Calculated properties

Q: What does PBE give for In substituting for Mo (next to 4 S and 2 Se) in a sheet of Mo2SeS3 (25% In)?
A: The work function Φ is 5.46 eV.

Q: What does PBEsol give for monoclinic BiSbSTe₂ (space group Cm)?
A: The mean atomic volume is 30.0 Å3/atom.

Task: estimate the WC result for a (11-20) slab of AuAg (~9 Å slab cut parallel to the {110} planes of the cubic parent structure).
Answer: DOS within ~0.2 eV of EF 0.323 states/eV per atom

Task: estimate the r2SCAN result for a neutral V_O center in tetragonal NiO (space group P4₂/mmc) (simulation box of 32 atoms).
Answer: average outward movement of the atoms coordinating the defect site -0.117 Å and largest displacement magnitude among host-lattice atoms 0.122 Å

Task: estimate the PET-OMat-S (machine-learned potential) result for hexagonal AuCuSn₂(11-20) (space group P-6m2) (8.5 Å thick).
Answer: specific surface energy 0.67 J/m²

Q: What does PBE give for a neutral V_B center (site 1 of 2) in orthorhombic LiB₄Ge (space group Pmmm) (simulation box of 24 atoms)?
A: The average outward movement of the atoms coordinating the defect site is 0.280 Å and the largest displacement magnitude among host-lattice atoms is 0.486 Å.

Task: estimate the PBE+D3(BJ) result for a sheet of WSSe (space group R3m) (1 layer) (remark: doubtful).
Answer: ionisation energy 5.02 eV

Task: estimate the PBEsol result for a Se_P center in monoclinic Cs₂TiPS (space group P2/m) (site fraction 1/5).
Answer: DOS within ~0.4 eV of EF 0.718 states/eV per atom, near-EF spin polarization 47.60 %, net magnetic moment of the simulation cell (spin only) 7.407 μ_B and maximum site-projected spin moment 1.478 μ_B

Q: What does PBE give for hexagonal Hf₅ZrN₆(10-10) (space group P-62m) (4.7 Å thick)?
A: The work function Φ is 3.80 eV.

Task: estimate the HSE06@PBE result for alpha-quartz SiO₂(0001) (5.5 Å thick).
Answer: theoretical energy band gap 5.40 eV
When bulk SiO2 (quartz, P3121) is measured, the band gap is 9.0 eV (approximate).

Q: What does PBE+D3(BJ) give for a neutral V_Ga center (site 2 of 5) in monoclinic Ga₅AlN₆ (space group Cm) (36-atom supercell, referenced to the pure elements) (remark: doubtful: it includes the strain energy of another functional's geometry)?
A: The ΔEf is 7.49 eV.

Q: What does PBE give for a 2D sheet of rhombohedral GeSb₂STe₃ (space group R3m) (1-layer) (remark: doubtful)?
A: The ionisation energy is 4.92 eV.

Task: estimate the r2SCAN result for CaP3 (space group C2/m).
Answer: mean atomic volume 20.3 Å3/atom

Q: What does PBE give for the (100) surface of KMgAs (space group P4/nmm) (4.6 Å film)?
A: The theoretical minimum direct energy gap is 1.057 eV.

Task: estimate the PBEsol result for a neutral V_Si center in trigonal MgSiN₂ (space group P3m1) (simulation box of 36 atoms).
Answer: largest displacement magnitude among host-lattice atoms 0.353 Å

Q: What does AM05 give for a neutral Mo_S center in a sheet of MoS₂ (Mo-rich limit, 36-atom supercell) (remark: doubtful: it includes the strain energy of another functional's geometry)?
A: The ΔEf is 4.37 eV.

Q: What does PBE give for an Au_Rh center in cubic Li₂RhGa (space group F-43m) (site fraction 1/8) (remark: doubtful: it includes the strain energy of another functional's geometry)?
A: The energy of substitution is -0.09 eV.

Task: estimate the LAK result for the (100) surface of Al3PSb2 (space group Imm2) (8.4 Å film).
Answer: ionisation energy 5.38 eV

Task: estimate the PBE result for monoclinic Ga₃AlP₃As(010) (space group Cm) (3.9 Å thick).
Answer: electron affinity χ 3.70 eV

Task: estimate the PBE+D3(BJ) result for a neutral V_In center (site 2 of 2) in trigonal In₂Ga₂SSe₃ (space group P3m1) (32-atom supercell, referenced to the pure elements) (remark: doubtful).
Answer: ΔEf 2.52 eV

Q: What does LDA give for ilmenite-type LiAsO₃(11-20) (4.8 Å thick)?
A: The specific surface energy is 1.02 J/m².

Task: estimate the rev-vdW-DF2 result for rhombohedral SnSb₂Te₄ (space group R-3m).
Answer: a-axis lattice constant 4.367 Å and lattice parameter c 41.50 Å
In the lab, it shows a = 4.296, c = 41.542 Å (powder X-ray diffraction at room temperature).

Q: What does PW91 give for delta-HfN(001) (11.3 Å thick) (remark: doubtful: it includes the strain energy of another functional's geometry)?
A: The specific surface energy is 1.47 J/m².

Q: What does PBE give for monoclinic GaAlS₃(001) (space group C2/m) (6.9 Å thick)?
A: The specific surface energy is 0.54 J/m².